Simulation summary

AlSb (aluminum antimonide) | vdW-DF2 (remark: without LO-TO splitting) | highest-frequency Γ mode without LO–TO splitting 286 1/cm; vs measured: highest zone-centre phonon = 319 cm⁻¹ (infrared reststrahlen reflectivity)
rock-salt LiCl (Fm-3m) | revPBE+D3 | zone-center transverse-optic mode frequency ωTO 232 1/cm; vs measured: zone-centre TO phonon = 191 cm⁻¹ (infrared reflectivity oscillator fit)
F1 O5 Pb1 Se1 V1 (Pbca, no. 61) | HSE06+D3 | formation energy per atom -1.71 eV/atom
CdSiP2 (I-42d) | DFT (r2SCAN) | maximum Gamma-point phonon wavenumber with the LO-TO correction 503 1/cm
fluorite-type cobalt disilicide | AM05 | longitudinal sound velocity 7.69 km s⁻¹ | speed of sound (shear) 3.88 km s⁻¹ | Debye temperature (ΘD) 556 K; vs measured: Debye temperature = 520 K (calorimetric, low-temperature specific heat)
Hg2 Pt1 (P4/mmm, no. 123) | LAK | unit cell dimension a 4.926 Å | c 3.039 Å; vs measured: a = 4.68, c = 2.91 Å
beta-triniobium octabromide | r2SCAN+D3 (remark: with HSE06's ε∞) | maximum Gamma-point phonon wavenumber with the LO-TO correction 308 1/cm
zinc-blende ZnS (F-43m, no. 216) | BLYP | elastic stiffness c33 88.2 GPa | elastic stiffness c44 44.3 GPa | elastic stiffness c66 44.3 GPa; vs measured: C44 = 43.6 GPa (cubic, single crystal)
ottemannite tin sesquisulfide | DFT (r2SCAN) | cell volume per atom 24.9 Å^3/atom; vs measured: volume = 23.34 Å³/atom (diffraction)
alpha-bismuth triselenide | MS2 | bulk modulus 21 GPa; vs measured: bulk modulus = 53 GPa (rhombohedral tetradymite, 300 K, high-pressure powder XRD)
tetragonal zirconium oxide | revPBE | ε_inf 5.44; vs measured: electronic permittivity = 4.9 (tetragonal, orientation average)
inverse spinel cobalt gallate (Imma, no. 74) | PBE+U | unit cell dimension a 5.871 Å | b 6.017 Å | c 8.460 Å
spinel cadmium chromium sulfide, on the r2SCAN structure | CAM-B3LYP | calculated band-gap energy 4.62 eV; vs measured: optical gap = 1.57 eV (spinel, absorption edge)
CaTaO2N (calcium tantalum oxynitride) (Pmc2_1, no. 26) | vdW-DF3-opt2 | cell volume per atom 12.2 Å^3/atom
orthorhombic bixbyite dimanganese trioxide | AM05 (remark: in its own antiferromagnetic order) | magnetic moment per atom 0.00 Bohr magnetons per atom
CdP4 (P21/c) | hybrid DFT (HSE06) | cell volume per atom 20.6 Å^3/atom; vs measured: volume = 20.67 Å³/atom (diffraction)